Compound  Symmetry  Case  lab value  Functional  Remark  Result
HfRhAl  Pnma  Sn substituting for Al, 1 in 8  -  DFT-r2SCAN  -  lattice parameter a 6.368 angstrom; unit cell dimension b 4.296 angstrom; c lattice constant 7.507 angstrom; average bond length at the dopant site (4 nearest neighbors) 2.653 angstrom; ΔV/V (per-atom volumes) 1.639 %
Cd1 O1  No. 225  substitutional vanadium impurity at the cadmium site, site fraction 1/16  -  DFT-r2SCAN  doubtful: the run may have ended in a false, metastable or unconverged electronic or spin state  lattice parameter a 4.691 angstrom; average bond length at the dopant site (6 nearest neighbors) 2.129 angstrom; ΔV/V (per-atom volumes) -0.973 %
Hf1 Pt1 S2 Se2  No. 164  -  -  r2SCAN+rVV10  -  lattice parameter a 3.665 angstrom; c lattice constant 11.54 angstrom
Hf2 Si1  No. 189  -  Hf2 Si1 (C16, I4/mcm): density 11.7 g/cm³ (X-ray density)  DFT-r2SCAN  -  lattice parameter a 7.262 angstrom; c lattice constant 3.717 angstrom; density 11.30 g/cm3; ⟨d_NN⟩ 2.740 angstrom; mean separation ⟨d⟩ between hafnium and its 11 closest neighbors 3.009 angstrom
Cu1 Hg1 I1 S1  No. 33  -  a = 7.175, b = 8.336, c = 6.986 Å (diffraction, on the paper's own axes)  DFT-r2SCAN  -  lattice parameter a 7.132 angstrom; unit cell dimension b 8.479 angstrom; c lattice constant 7.020 angstrom
K3Ta2FeO9  P-3m1  -  -  DFT-r2SCAN  -  lattice parameter a 5.511 angstrom; c lattice constant 6.752 angstrom
Ga2 In1 N3  No. 31  substitutional lead impurity at the indium site, site fraction 1/4  -  DFT-r2SCAN  -  lattice parameter a 3.297 angstrom; unit cell dimension b 10.14 angstrom; c lattice constant 4.646 angstrom; average bond length at the dopant site (4 nearest neighbors) 2.255 angstrom; ΔV/V (per-atom volumes) 1.919 %
ordered AgAl0.5Ga0.5S2  No. 12  -  -  DFT-r2SCAN  -  lattice parameter a 6.156 angstrom; unit cell dimension b 3.556 angstrom; c lattice constant 14.60 angstrom; density 4.580 g/cm3; ⟨d_NN⟩ 2.371 angstrom; mean separation ⟨d⟩ between aluminum and its 6 closest neighbors 2.416 angstrom
rock-salt LiI  -  substitutional sulfur impurity at the iodine site, site fraction 1/27  -  DFT-r2SCAN  -  lattice parameter a 5.970 angstrom; average bond length at the dopant site (6 nearest neighbors) 2.415 angstrom; ΔV/V (per-atom volumes) -1.317 %
C1 La1 O1  No. 12  -  -  DFT-HSE06  -  lattice parameter a 7.058 angstrom; unit cell dimension b 3.995 angstrom; c lattice constant 7.345 angstrom
In3AlAs4  P-4m2  -  -  DFT-r2SCAN  -  lattice parameter a 4.240 angstrom; c lattice constant 12.00 angstrom
In1 Ti2  No. 139  substitutional zinc impurity at the indium site, site fraction 1/9  -  DFT-r2SCAN  -  lattice parameter a 3.290 angstrom; c lattice constant 10.06 angstrom; average bond length at the dopant site (14 nearest neighbors) 3.041 angstrom; ΔV/V (per-atom volumes) -1.198 %
B6 Br1 K3 O10  No. 160  substitutional strontium impurity at the potassium site, site fraction 1/6  -  DFT-HSE06  -  lattice parameter a 10.16 angstrom; c lattice constant 8.803 angstrom; average bond length at the dopant site (6 nearest neighbors) 2.709 angstrom; ΔV/V (per-atom volumes) -1.526 %
Fe1 Ga1 Mn1 Mo1  No. 216  substitutional tin impurity at the gallium site, site fraction 1/8  -  DFT-r2SCAN  -  lattice parameter a 5.845 angstrom; average bond length at the dopant site (8 nearest neighbors) 2.579 angstrom; ΔV/V (per-atom volumes) 1.483 %
Co2 Si1  No. 62  -  a = 4.906, b = 3.729, c = 7.09 Å (powder, Guinier X-ray diffraction, on the paper's own axes)  DFT-r2SCAN  -  lattice parameter a 4.853 angstrom; unit cell dimension b 3.704 angstrom; c lattice constant 6.967 angstrom
C3 P1 Zr4  No. 194  substitutional tantalum impurity at the zirconium site (6-fold site), site fraction 1/24  -  DFT-r2SCAN  -  lattice parameter a 3.396 angstrom; c lattice constant 22.92 angstrom; average bond length at the dopant site (6 nearest neighbors) 2.325 angstrom; ΔV/V (per-atom volumes) -0.781 %
zinc-blende SiGe  F-43m  Au substituting for Si, 12.5% Au  -  DFT-r2SCAN  -  lattice parameter a 5.574 angstrom; average bond length at the dopant site (4 nearest neighbors) 2.475 angstrom; ΔV/V (per-atom volumes) 1.660 %
Ba1 Br1 H5 O3  No. 129  substitutional sulfur impurity at the bromine site, site fraction 1/4  -  r2SCAN+D3(BJ)  -  lattice parameter a 4.548 angstrom; c lattice constant 11.62 angstrom; average bond length at the dopant site (18 nearest neighbors) 3.580 angstrom; ΔV/V (per-atom volumes) -0.802 %
Ag2 P1 Rb1 S2 Se2  No. 5  -  -  DFT-r2SCAN  -  lattice parameter a 10.72 angstrom; unit cell dimension b 6.689 angstrom; c lattice constant 7.174 angstrom
As4 Au1 La2 Pd3  No. 21  substitutional zirconium impurity at the lanthanum site, site fraction 1/6  -  DFT-PBEsol  -  lattice parameter a 6.355 angstrom; unit cell dimension b 6.387 angstrom; c lattice constant 9.545 angstrom; average bond length at the dopant site (18 nearest neighbors) 3.348 angstrom; ΔV/V (per-atom volumes) -0.971 %
La3AuGa2  P4/mmm  -  -  DFT-r2SCAN  -  lattice parameter a 3.703 angstrom; c lattice constant 11.74 angstrom; density 7.771 g/cm3; ⟨d_NN⟩ 3.260 angstrom; shortest interatomic contact 3.251 angstrom
Bi1 Lu1 O4  No. 15  substitutional sulfur impurity at the oxygen site (3-fold site), site fraction 1/16  -  DFT-HSE06  -  lattice parameter a 7.592 angstrom; unit cell dimension b 11.27 angstrom; c lattice constant 5.295 angstrom; average bond length at the dopant site (3 nearest neighbors) 2.543 angstrom; ΔV/V (per-atom volumes) 5.235 %
W2Se3Te  P1  Bi substituting for Se (site 5 of 6), 1 in 12  -  r2SCAN+D3(BJ)  -  lattice parameter a 3.349 angstrom; unit cell dimension b 5.827 angstrom; c lattice constant 14.10 angstrom; average bond length at the dopant site (3 nearest neighbors) 2.846 angstrom; ΔV/V (per-atom volumes) 2.468 %
MnPt2Al4  R-3m  -  -  DFT-PBEsol  -  lattice parameter a 4.216 angstrom; c lattice constant 20.32 angstrom; density 8.806 g/cm3; ⟨d_NN⟩ 2.538 angstrom; shortest interatomic contact 2.525 angstrom